DFT results

crystal  space group  system  experimental value  method  remark  volume [Å³/atom]
orthorhombic HgZn2Te3  No. 44  -  -  r²SCAN  -  30.7
cubic NiGe  No. 216  -  NiGe (Pnma): volume 13.40 Å³/atom (diffraction)  LDA  -  17.4
orthorhombic TaTi2C  No. 65  -  -  r²SCAN  -  14.4
tetragonal RbMnBi  No. 129  -  -  LDA  not the ground state  31.2
trigonal Zr3Pd4In2  No. 164  -  -  HISS  -  18.2
orthorhombic CaAgSb  No. 62  under biaxial strain of +1% in the (001) plane  unstrained CaAgSb (Pnma): volume 24.75 Å³/atom (diffraction)  r²SCAN+D4+SOC  -  24.9
orthorhombic K2CdSiTe4  No. 42  under biaxial strain of +1.5% in the (010) plane  -  r²SCAN+rVV10  -  33.0
monoclinic Ag3InGa2Se6  No. 12  +4.5% uniaxial strain parallel to [100]  -  PET-MAD-S 1.6 (machine-learned potential)  -  21.4
cubic PuB12  No. 225  -  -  r²SCAN  -  8.0
monoclinic IrRhSi2  No. 11  under biaxial strain of -1% in the (010) plane  -  GGA-PBEsol  -  13.8
SrAu4Sn  F-43m  -  -  B3LYP  -  23.2
rhombohedral Mg2NiGaO6  No. 146  under biaxial strain of -0.5% in the (0001) plane  -  r²SCAN  -  9.5
cubic PuCo2  No. 227  -  volume 14.55 Å³/atom (diffraction)  MACE-MPA-0 (machine-learned potential)  -  14.9
rhombohedral Sr4Te3  No. 166  -  -  MACE-MPA-0+D3(BJ) (machine-learned potential)  -  40.1
Ti4CN3  Cmmm  -  -  r²SCAN  -  9.7
BeCd2HgS4  I-42m  -  -  PET-OMat-S (machine-learned potential)  -  22.7